Calculated properties

HfTaS2Se2 (space group P3m1), neutral S-on-Se antisite (next to 3 Hf), 24-atom cell by mBEEF => average DOS within approximately ±0.4 eV of the Fermi level 0.338 states/eV per atom
trigonal GeIKO$_6$ (space group P312, trigonal) by r2SCAN+rVV10 => calculated bandgap energy 3.49 eV
monoclinic Mg$_2$SSe$_4$TeZn$_4$ (space group Cm, monoclinic) by r2SCAN meta-GGA => volumetric mass density 4.482 g/cm3, ⟨d$_{NN}$⟩ 2.466 angstrom, unit-cell edge length a 21.30 angstrom, lattice constant b 4.092 angstrom, length of lattice vector c 7.082 angstrom, lattice angle β of the conventional cell 109.4 °
cubic AlAu$_2$Zr$_3$ (space group Fd$\bar{3}$m, cubic), lithium atom occupying a gold lattice site, on 1 of 8 sublattice sites by r2SCAN meta-GGA (remark: doubtful: the moment doesn't fit the electron count, so bands are partly filled on this k-mesh) => calculated energy separation between the highest filled and lowest empty states 0.000 eV
orthorhombic Al$_2$CuMo (space group Cmmm, orthorhombic), neutral molybdenum-site vacancy, 32-atom supercell, referenced to the pure elements by HSE06 hybrid DFT (remark: doubtful: it includes the strain energy of another functional's geometry) => ΔE$_f$ 1.33 eV
Ba4MgSn (space group P4/mmm) by GGA-PBEsol => average DOS within approximately ±0.4 eV of the Fermi level 0.998 states/eV per atom
tetragonal Ag$_6$SbSn (space group P4/mmm, tetragonal), cadmium atom occupying a tin lattice site, on 1 of 4 sublattice sites by AM05 (remark: doubtful) => average DOS within approximately ±0.4 eV of the Fermi level 0.304 states/eV per atom
In5Ga2P5As2 (space group Cm), Sn substituting for Ga (next to 4 P), 1 in 6 by vdW-DF (remark: doubtful: it includes the strain energy of another functional's geometry) => substitution energy 0.75 eV
hexagonal perovskite barium nickelate, Si dopant on an O site, 1 in 18 by DD-r2SCANH (remark: doubtful) => calculated widest band gap in the vicinity of the Fermi level 1.893 eV
tetragonal In$_4$TaTi$_5$ (space group P4/mmm, tetragonal) by r2SCAN meta-GGA => unit-cell edge length a 2.978 angstrom, length of lattice vector c 21.22 angstrom
orthorhombic GeS (space group Amm2, orthorhombic), neutral germanium-site vacancy (4-fold site), supercell of 24 atoms, under germanium-rich conditions by DFT-LDA (remark: doubtful: it includes the strain energy of another functional's geometry) => ΔE$_f$ 1.48 eV
(11$\bar{2}$0) rhombohedral ClHYZr surface (space group R3m, rhombohedral), slab thickness = 7.0 Å by WC => IP 2.90 eV
orthorhombic NbPRh (space group Pnma, orthorhombic), neutral phosphorus-site vacancy, 24-atom supercell, referenced to the pure elements by GGA-PBEsol => ΔE$_f$ 3.28 eV
tetragonal PtTa$_2$ (space group I4/mcm, tetragonal) by BLYP => calculated bandgap energy 0.00 eV
monoclinic In$_7$P$_6$Sb (space group Cm, monoclinic), cadmium atom occupying an indium lattice site (site 5 of 7), on 1 of 21 sublattice sites by r2SCAN+rVV10 (remark: doubtful: it includes the strain energy of another functional's geometry) => substitution energy 0.31 eV
Mo3S4 (space group R-3), F substituting for S (4-fold site), 1 in 16 by optB88-vdW (remark: doubtful: it includes the strain energy of another functional's geometry) => substitution energy -0.92 eV
Mn3Pt (space group Pm-3m), Ru substituting for Mn, 16.7% Ru by r2SCAN meta-GGA (remark: doubtful: the cells may be in different spin or electronic states, so their differences needn't come from the stated change) => M$_{tot}$ per cell 17.26 μB
DyPd2In (space group Fm-3m) by GGA-PBEsol => V/N 18.7 A^3/atom [experiment: volume = 18.97 Å³/atom (diffraction)]
monoclinic Ga$_4$Y$_3$Zn$_2$ (space group C2/m, monoclinic), zirconium atom occupying an yttrium lattice site (site 2 of 2), on 1 of 9 sublattice sites by r2SCAN meta-GGA => average DOS within approximately ±0.4 eV of the Fermi level 0.439 states/eV per atom
Sr2AlNbO6 (space group Fm-3m), Ta substituting for Sr, 1 in 8 by HSE06 hybrid DFT (remark: doubtful: the result may have an error that comes from the set-up or the analysis) => average distance from the dopant site to its 12 nearest neighbors 2.626 angstrom
(100) monoclinic Cu$_2$InPd$_8$ surface (space group C2/m, monoclinic), slab thickness = 13.2 Å by SOGGA (remark: doubtful) => average DOS within approximately ±0.2 eV of the Fermi level 0.980 states/eV per atom
orthorhombic Au$_4$Si$_4$Y$_3$ (space group Immm, orthorhombic) by GGA-PBEsol => average DOS within approximately ±0.4 eV of the Fermi level 0.377 states/eV per atom
Janus SSeSn (space group P3m1, trigonal), 2D sheet, 2 layers thick by DFT-LDA (remark: doubtful) => IP 6.56 eV
As$_2$Ge$_2$KNa, thin (11$\bar{2}$0)-oriented layer, about 8 Å thick, with silver in place of the outermost sodium by GGA-PBEsol (remark: doubtful: the cells may differ in a second way, such as a distortion that only some of them made, so their differences needn't come from the stated change) => E$_{vac}$ − E$_{CBM}$ 2.89 eV